| Crystal | Symmetry | Theory | R2SCAN gap with the coupling [eV] | experimental value |
|---|---|---|---|---|
| Ba3WO6 | P-1 | r²SCAN + spin-orbit coupling | 3.28 | - |
| LiCO2Br | Pmmn | r²SCAN + spin-orbit coupling | 4.88 | - |
| Cs2SrH2Cl2 | I4/mmm | r²SCAN + spin-orbit coupling | 4.11 | - |
| C7H14AgF3O3S4Si | P21 | r²SCAN + spin-orbit coupling | 3.68 | - |
| Lu2ZrO5 | Cmcm | r²SCAN + spin-orbit coupling | 4.41 | - |
| Rb2TlVSe4 | I-42m | r²SCAN + spin-orbit coupling | 1.56 | - |
| Li3LaY2Te6 | C2/m | r²SCAN + spin-orbit coupling | 1.10 | - |
| LaAsOSe2 | P4/nmm | r²SCAN + spin-orbit coupling | 0.27 | - |
| FrIn(SO4)2 | C2/m | r²SCAN + spin-orbit coupling | 4.77 | - |
| Cu2MoO4 | Fd-3m | r²SCAN + spin-orbit coupling | 1.00 | - |
| C6H11I3N2 | P-1 | r²SCAN + spin-orbit coupling | 1.53 | - |
| ordered Mg0.5Hg0.5SiP2 | I-4 | r²SCAN + spin-orbit coupling | 1.79 | - |
| Ba2CuF7 | C2/c | r²SCAN + spin-orbit coupling | 1.05 | - |
| BaMg2Al2N4 | Cm | r²SCAN + spin-orbit coupling | 2.66 | - |
| RuTeSe | P2_1/c | r²SCAN + spin-orbit coupling | 0.68 | - |
| Rb2BaP2O6 | C2/m | r²SCAN + spin-orbit coupling | 5.16 | - |
| Cs2RbBr3 | P-3m1 | r²SCAN + spin-orbit coupling | 4.82 | - |
| Ba3GeO | Imma | r²SCAN + spin-orbit coupling | 0.20 | Ba3GeO (Pnma): optical gap = 0.58 eV (at an unstated temperature, by diffuse reflectance, on a polycrystal) |
| K(UO2)2(C2O4)2(OH)·2H2O | P2_1/m | r²SCAN + spin-orbit coupling | 2.23 | - |
| CaLaAlO4 | I4mm | r²SCAN + spin-orbit coupling | 3.45 | - |
| C8H14O8 | P-1 | r²SCAN + spin-orbit coupling | 5.47 | - |
| C5H4O2S3 | P2_1/c | r²SCAN + spin-orbit coupling | 1.90 | - |
| Sr2Zr7O16 | R-3 | r²SCAN + spin-orbit coupling | 4.58 | - |
| Cs3SnPSe7 | P-1 | r²SCAN + spin-orbit coupling | 1.87 | band gap = 2.09 eV (triclinic) |